Simulation summary

We ran optPBE-vdW on Co2FeSi (Fm-3m) (+5.4% shear strain between [001] and [110]) and found that its average v_F is 2.089 10⁵ m/s, its spin polarization around the Fermi energy is -68.50 %, its maximum atom-resolved spin moment is 2.725 μB, its strain energy is 12.57 meV per atom and its shear stress τ is 6.550 GPa. When unstrained Co2FeSi (L2_1 full Heusler, Fm-3m) is measured, the ordered moment is 2.6 μB (for Fe, 300 K, XMCD at L2).
When intermetallic MnFe3PdNi5 (Pmm2, No. 25) is calculated with MACE-MPA-0 (machine-learned potential), the average volume per atom is 11.9 A^3/atom.
We ran r²SCAN on B2BaBe2F2MgO6 (P-3, No. 147) and found that its harmonic mean of the directional hole effective masses is 1.632 m0.
We ran r2SCAN+D3(BJ) on ordered In0.125Ga0.875Se0.625S0.375 (P3m1, No. 156) (at a pressure of 3 GPa) and found that its harmonic mean of the directional hole effective masses is 0.319 m0.